BaZn2Al2 (space group P4/mmm) | DFT (r2SCAN) | formation energy per atom -0.2 eV/atom
PbThLi2Se4 (space group No. 10) | hybrid DFT (HSE06) | calculated minimum direct energy gap 2.165 eV
SnPb2SiAs4 (space group No. 82) | hybrid DFT (HSE06) | calculated band gap Eg 0.4 eV
cubic perovskite TaKO3, +1.2% shear strain between [001] and [110] | rev-vdW-DF2 | strain energy 0.585 meV/atom | shear component of the stress tensor 1.201 GPa
Ca3Nb2O8 (space group C2/m) | HISS+SOC | calculated band gap Eg 6.5 eV
ordered W0.25Mo0.75N (space group No. 35) | HSE12+SOC | volume 10 Å³ per atom
L12 CuAu3, +1.2% shear strain between [110] and [001] | DFT (r2SCAN) (remark: doubtful: the k-mesh, or the interpolation on it, may be too coarse) | D(E) averaged from about 0.2 eV below to about 0.2 eV above EF 0.314 states/eV per atom | mean Fermi speed 9.049 10⁵ m/s
HfSiSe (space group P4/nmm) | DFT (PBEsol) | compression modulus 125 GPa
WMoSi2C4 (space group No. 156) | BLYP | calculated band gap Eg 0.0 eV
In3ScZn2O8 (space group No. 166) | DSH | calculated band gap Eg 4.6 eV
MgZn4O5 (space group I-4m2) | DFT (PBEsol) | C13 125.8 GPa | C33 161.2 GPa | C44 66.17 GPa | polycrystalline Poisson's ratio ν (Hill average) 0.366 | polycrystalline longitudinal elastic wave velocity vl 6.131 km/s | transverse wave speed cT in a polycrystalline solid 2.816 km/s
ordered Ga0.5Al0.5N (space group No. 160), +3.6% biaxial strain in the (0001) plane | optB88-vdW | strain energy 37.50 meV/atom | mean in-plane stress (negative in compression) 14.15 GPa
L12 Ni3Cr | DFT (r2SCAN) | D(E) averaged from about 0.4 eV below to about 0.4 eV above EF 1.161 states/eV per atom | spin polarization near the Fermi level 63.97 % | highest phonon frequency at q = 0 for the cell used in the calculation 301.9 cm⁻¹ | largest atomic spin magnetic moment 2.664 μB
GeO2 (space group No. 33), -1% uniaxial strain along [100] | hybrid DFT (HSE06) | calculated band gap Eg 5.7 eV [experimental value: unstrained GeO2 (rutile, P42/mnm): band gap = 4.68 eV]
Ca3SiO5 (space group No. 215) | DFT (r2SCAN) | volume 14 Å³ per atom [experimental value: Ca3SiO5 (Cm): volume = 13.36 Å³/atom (diffraction)]
AlGa4N2As3 (space group No. 160) | PET-MAD-S 1.6 (machine-learned potential) | C44 44.31 GPa | polycrystalline Poisson's ratio ν (Hill average) 0.289 | calculated Vickers hardness (empirical relation) 6.670 GPa | polycrystalline longitudinal elastic wave velocity vl 5.364 km/s | transverse wave speed cT in a polycrystalline solid 2.920 km/s | θD from elastic constants 370.7 K
LaNiAl4Ge2 (space group R-3m) | v2-sregTM | D(E) averaged from about 0.2 eV below to about 0.2 eV above EF 0.223 states/eV per atom
Bi7SbO12 (space group No. 1) | hybrid DFT (HSE06) (remark: doubtful: it includes the strain energy of another functional's geometry) | ΔE_mix vs. Pccn Bi2O3 and Pccn Sb2O3 -2.94 meV/atom
Cd2ZnMgTe4 (space group No. 8), +3% biaxial strain in the (010) plane | hybrid DFT (HSE06) | calculated minimum direct energy gap 1.621 eV
α-TeO2 (space group No. 92), -1% biaxial strain in the (110) plane | DFT (PBEsol) (remark: without LO-TO splitting) | highest phonon wavenumber at q = 0 (without LO–TO splitting) 721 cm⁻¹ [experimental value: TeO2 (P41212): highest zone-centre phonon = 786 cm⁻¹ (at 85 K, by Raman scattering, on a single crystal)]
SnNi2O4 (space group No. 227), on the lattice of Ni2GeO4 | PBEsol+DMFT | largest persistent d-electron local moment in the paramagnet 1.837 μB | maximum instantaneous local moment of a d shell 1.882 μB
Mn9Co2Pt (space group P-3m1) | HISS | calculated band gap Eg 0.0 eV
La3YBi4 (space group Cmmm) | DFT (PBEsol) | formation energy per atom -1.0 eV/atom
rutile VO2 (space group No. 136), at 4.5 GPa | AM05 | D(E) averaged from about 0.2 eV below to about 0.2 eV above EF 0.525 states/eV per atom | spin polarization near the Fermi level 70.57 % | largest atomic spin magnetic moment 0.985 μB
PdAgO2 (space group P2/m) | hybrid DFT (HSE06) | calculated band gap Eg 1.3 eV
GePTe3 (space group R-3) | optB88-vdW | formation energy per atom 0.1 eV/atom
InCu2BSe4 (space group No. 82) | DFT (r2SCAN) | reciprocal of the direction-averaged inverse hole effective mass 0.315 m0
SnV3 (space group No. 123) | DFT (r2SCAN) | ρ 7.446 g cm⁻³ | average nearest-neighbor distance 2.596 angstrom | length of lattice vector a 3.231 angstrom | lattice parameter c 5.801 angstrom | ⟨d⟩ from the Sn site to its 14 NNs 2.951 angstrom
Tl3Sr2BaS3Cl3 (space group No. 8), -2% biaxial strain in the (001) plane | M06-2X | calculated minimum direct energy gap 5.548 eV
Sn2Mg2Sr (space group No. 139) | DFT (r2SCAN) (remark: without LO-TO splitting) | highest phonon wavenumber at q = 0 (without LO–TO splitting) 248 cm⁻¹
Cu2In2AuSb (space group No. 166) | optPBE-vdW | D(E) averaged from about 0.2 eV below to about 0.2 eV above EF 0.323 states/eV per atom
Pd2AuAl (space group P4/mmm) | hybrid DFT (HSE06) | D(E) averaged from about 0.2 eV below to about 0.2 eV above EF 0.247 states/eV per atom | mean Fermi speed 10.52 10⁵ m/s